Computed values

compound	symmetry	experiment	functional	remark	result
monoclinic Br2 La1 S2 Sb1	P21/c	-	revPBE+D3	-	lattice parameter along the a axis 8.734 Å; unit-cell parameter b 9.115 Å; c 16.683 Å; β angle 104.87 deg
antifluorite lithium telluride	-	volume 22.93 Å³/atom (diffraction)	MS2	-	atomic volume 22.4 Å³/atom
cotunnite-type PbBr2	Pnma	volume 30.32 Å³/atom (diffraction)	r2SCAN	-	atomic volume 31.6 Å³/atom
IrSi3	P63mc	-	r²SCAN0	-	net spin moment 0.00 μ_B/atom
orthorhombic Eu1 Ga2 Se4	Fddd	volume 26.18 Å³/atom (diffraction)	optB86b-vdW	-	atomic volume 25.9 Å³/atom
stannite copper zinc germanium selenide	-	-	revPBE+D3	-	formation enthalpy -0.26 eV atom⁻¹
ilmenite nickel titanate	R-3	highest zone-centre phonon 705 cm⁻¹ (powder, Raman spectroscopy)	rVV10	without LO-TO splitting	highest phonon wavenumber at q = 0 (without LO–TO splitting) 650 cm-1
Mg4Nb2O9	P-3c1	formation enthalpy -4424 kJ/mol (powder, DSC heat of reaction of MgO with Nb2O5)	LDA	-	formation enthalpy -3.08 eV atom⁻¹